{"compound": "ErPdBi", "space_group": "F-43m", "method": "PBE0", "cell parameter a [angstrom]": 6.627, "measured": "a = 6.595 Å (300 K, powder X-ray diffraction)"}
{"compound": "L21 GaTiCo2", "method": "MS2", "spin moment per Co atom [Bohr magnetons]": 1.11}
{"compound": "PdAg2O2", "space_group": "Immm, orthorhombic", "method": "HSE06+D3", "cell parameter a [angstrom]": 2.972, "cell length b [angstrom]": 4.504, "cell parameter along the c axis [angstrom]": 9.848, "measured": "a = 3.008 Å (X-ray powder diffraction, on the paper's own axes)"}
{"compound": "CdCeCsSe3", "space_group": "Cmcm, orthorhombic", "method": "r²SCAN", "spin moment per Ce atom [Bohr magnetons]": 1.02}
{"compound": "TlCl (thallium chloride)", "space_group": "Pm-3m, cubic", "method": "r2SCAN-L", "volume [Å3/atom]": 28, "measured": "volume = 29.68 Å³/atom (diffraction)"}
{"compound": "Ag5IO6 (silver orthoperiodate)", "space_group": "R-3c, rhombohedral", "method": "r2SCAN+rVV10, corrected for spin-orbit coupling", "calculated minimum direct energy gap [eV]": 0.35, "measured": "band gap = 1.4 eV (optical)"}
{"compound": "CeCu2Si2", "space_group": "I4/mmm", "method": "GGA-PBEsol", "volume [Å3/atom]": 16, "measured": "volume = 16.59 Å³/atom (198 K, diffraction)"}
{"compound": "Pr3Ga3Ge2O10S3", "space_group": "P-62c", "method": "r2SCAN0", "volume [Å3/atom]": 15}
{"compound": "rocksalt manganese(II) oxide", "method": "r2SCAN+U", "remark": "in its own antiferromagnetic order", "net magnetization [μB per atom]": 0.0}
{"compound": "K2WO4 (potassium tungstate)", "space_group": "C2/m, monoclinic", "method": "PBE+D3", "calculated band-gap energy [eV]": 4.7}
{"compound": "rocksalt lithium bromide", "space_group": "Fm-3m, cubic", "method": "B3LYP", "volume [Å3/atom]": 22, "measured": "volume = 20.81 Å³/atom (diffraction)"}
{"compound": "K2Mg(CO3)2", "space_group": "R-3m", "method": "GGA-PBEsol", "formation enthalpy [eV/atom]": -2.0}
{"compound": "defect stannite In2HgTe4", "method": "rVV10", "formation enthalpy [eV/atom]": -0.2}
{"compound": "Tb3Fe5O12 garnet", "method": "PBE0", "cell parameter a [angstrom]": 12.394, "measured": "a = 12.45 Å (garnet)"}
{"compound": "magnetite (iron(II,III) oxide)", "method": "PBE0", "calculated band-gap energy [eV]": 1.6}
{"compound": "Pb4V2O21Se6", "space_group": "Fdd2, orthorhombic", "method": "PBE+D3", "remark": "D3 may have made this false", "calculated band-gap energy [eV]": 2.3}
{"compound": "Fe3Al2Si4", "space_group": "Cmcm", "method": "revPBE+D3", "cell parameter a [angstrom]": 3.609, "cell length b [angstrom]": 12.002, "cell parameter along the c axis [angstrom]": 9.891, "measured": "a = 3.669, b = 12.385, c = 10.147 Å (293 K, diffraction, on the paper's own axes)"}
{"compound": "Ca5B3O9F", "space_group": "Cm, monoclinic", "method": "vdW-DF3-opt2", "formation enthalpy [eV/atom]": -3.2}
{"compound": "perovskite potassium cobalt fluoride", "space_group": "Pm-3m, cubic", "method": "vdW-DF2", "formation enthalpy [eV/atom]": -2.6}
{"compound": "zinc-blende GaP", "space_group": "F-43m", "method": "BEEF-vdW", "B_0 [GPa]": 74, "measured": "bulk modulus = 88.7 GPa"}
{"compound": "cerussite (lead carbonate)", "space_group": "Pnma, orthorhombic", "method": "revPBE", "formation enthalpy [eV/atom]": -1.3, "measured": "formation enthalpy = -700 kJ/mol, or -1.451 eV/atom (cerussite, 298 K)"}
{"compound": "Al2Ca3Si3O12", "space_group": "Ia-3d, cubic", "method": "GGA-PBEsol", "volume [Å3/atom]": 10, "measured": "volume = 10.38 Å³/atom (diffraction)"}
{"compound": "CsYHgSe3", "space_group": "Cmcm", "method": "r2SCAN+rVV10", "cell parameter a [angstrom]": 4.237, "cell length b [angstrom]": 15.836, "cell parameter along the c axis [angstrom]": 11.044, "measured": "a = 4.223, b = 15.839, c = 10.997 Å (153 K, diffraction, on the paper's own axes)"}
{"compound": "ZrSiS (zirconium silicon sulfide)", "space_group": "P4/nmm, tetragonal", "method": "revPBE+D3", "B_0 [GPa]": 145, "measured": "bulk modulus = 141 GPa (tetragonal PbFCl-type, high-pressure synchrotron XRD)"}
{"compound": "cristobalite-type boron phosphate", "system": "at the r2SCAN geometry", "method": "evGW0", "calculated band-gap energy [eV]": 11.6}
{"compound": "In5RhCe", "space_group": "P4/mmm, tetragonal", "method": "r2SCAN+D3", "remark": "in its own antiferromagnetic order", "net magnetization [μB per atom]": 0.0}
{"compound": "antifluorite beryllium carbide", "method": "HSE06+D3", "elastic stiffness constant C33 [GPa]": 643, "elastic stiffness constant C44 [GPa]": 244, "elastic stiffness constant C66 [GPa]": 244}
{"compound": "CsCl-type thallium iodide", "method": "AM05", "remark": "too near zero to be told from an imaginary frequency; without LO-TO splitting", "ω_max(Γ) [cm⁻¹]": 17, "measured": "zone-centre TO phonon = 52 cm⁻¹ (CsCl type)"}
{"compound": "Y-124 (Y124)", "method": "HSE06+D3", "volume [Å3/atom]": 13, "measured": "volume = 13.42 Å³/atom (11 K, diffraction)"}
{"compound": "OsGe2", "space_group": "C2/m", "method": "GGA-PBEsol", "cell parameter a [angstrom]": 8.997, "cell length b [angstrom]": 3.089, "cell parameter along the c axis [angstrom]": 7.666, "beta [deg]": 119.15}
{"compound": "orthorhombic dicalcium germanide", "method": "GGA-PBEsol", "volume [Å3/atom]": 27, "measured": "Ca2Ge (P63mc): volume = 31.39 Å³/atom (diffraction)"}
{"compound": "Gd2O3", "space_group": "Ia-3", "method": "vdW-DF3-opt2", "net magnetization [μB per atom]": 0.0}